DFT results

1. AuIn3Sb2Te2 [P-4m2], at the lattice parameters of AgIn3Sb2Te2: r2SCAN0 (remark: doubtful: the run may have ended in a false, metastable or unconverged electronic or spin state) computed energy gap 0.48 eV
2. SrLi2SiTe4 [I-42m], +1.6% biaxial strain in the (001) plane: DFT (r2SCAN) computed energy gap 0.98 eV
3. Ti2Sn [P63/mmc]: hybrid DFT (HSE06) computed energy gap 0.00 eV
4. MgCN2 (magnesium cyanamide) [R-3m], uniaxial strain ∥ [0001]: +1%: DD-r2SCANH computed energy gap 6.46 eV
5. InGaY4Sb6 [Cm]: MS-B86bl computed energy gap 0.00 eV
6. anatase titanium dioxide [I4_1/amd], +3% shear, axes [001] and [100]: DD-r2SCANH computed energy gap 3.94 eV; vs expt.: unstrained TiO2 (anatase, I41/amd): band gap 3.2 eV
7. InAu2Sb [R-3m], uniaxial [1-100] strain of +2.4%, laterally clamped: HSEsol computed energy gap 0.00 eV
8. VMoS2Se2 [P-6m2]: DFT-PBEsol computed energy gap 0.00 eV
9. PdO2 [R-3m], on the lattice of NiO2: rVV10 computed energy gap 1.13 eV
10. Ba2SrCu3O6 [C2/m]: v2-sregTM computed energy gap 0.00 eV
11. Ti2S [P-3m1]: r2SCAN-L computed energy gap 0.00 eV; vs expt.: Ti2S (Pnnm): band gap 0 eV (metallic, no gap)
12. Ag2InGaSe2Te2 [C2]: DD-PBE0 computed energy gap 0.89 eV
13. InAlN2 [R3m]: DFT (r2SCAN) computed energy gap 1.25 eV; vs expt.: Al0.5In0.5N (alloy, wurtzite, P63mc): optical gap 2.56 eV (film, sputtered on sapphire, degenerate n-type 10^20-10^21 cm-3, Burstein-Moss shifted)
14. Zn6S2TeSe3 [P1], uniaxial strain ∥ [001]: -0.75%: DD-RSH-CAM computed energy gap 2.97 eV
15. MgZnS2 [Pmc2_1]: GW (G₀W₀@r2SCAN) computed energy gap 4.45 eV
16. TiRu7 [P-6m2]: DFT (r2SCAN) computed energy gap 0.00 eV
17. Ti5Pt3 [P-4m2]: hybrid DFT (HSE06) computed energy gap 0.00 eV
18. Co7Ag [Fm-3m]: PBEsol+DMFT computed energy gap 0.00 eV
19. WC-type hafnium monosulfide: rev-vdW-DF2 computed energy gap 0.00 eV
20. Sr2Sb5As [Cm]: HISS computed energy gap 0.52 eV
21. rocksalt lead telluride [Fm-3m]: DFT (LDA) computed energy gap 0.53 eV; vs expt.: band gap 0.19 eV (rock salt, 4 K, earlier experiment)
22. Ca3AlGa2Si2NbO14 [C2], uniaxial strain ∥ [100]: -0.5%: sX-LDA computed energy gap 5.24 eV
23. LaIrH6 [R-3m]: DFT (r2SCAN) computed energy gap 3.01 eV
24. FeAs2O [Pmc2_1]: r2SCAN+D3(BJ) computed energy gap 0.50 eV